Computed values

formula  space group  system  measured  functional  remark  atomic volume [A^3/atom]
rock-salt lithium chloride  -  +2% biaxial strain in the (001) plane  unstrained LiCl (Fm-3m): volume = 17.00 Å³/atom (diffraction)  DFT-r2SCAN  -  17
AuCd<sub>3</sub>  #221  -  AuCd3 (P63cm): volume = 20.38 Å³/atom (diffraction)  PET-OMAD-S (machine-learned potential)  -  19
ordered Zr<sub>0.25</sub>Ti<sub>0.75</sub>Si  #25  -  -  DFT (LDA)  doubtful: it relaxed to a cell whose proportions differ from the given one's by over 8%  15
SrPtCoAs2  P21/c  -  -  DFT-PBE  -  18
CV<sub>2</sub>  #164  -  CV2 (Pbcn): volume = 10.99 Å³/atom (diffraction)  MACE-MPA-0 (machine-learned potential)  -  11
ordered Hf<sub>0.25</sub>Zr<sub>0.75</sub>O<sub>2</sub>  #115  -  -  revPBE  -  12
ordered Si<sub>0.5</sub>Sn<sub>0.5</sub>  #186  at 2 GPa  -  DFT-PBEsol  -  26
ordered Zr<sub>0.5</sub>Ti<sub>0.5</sub>H  #47  -  -  AM05  -  11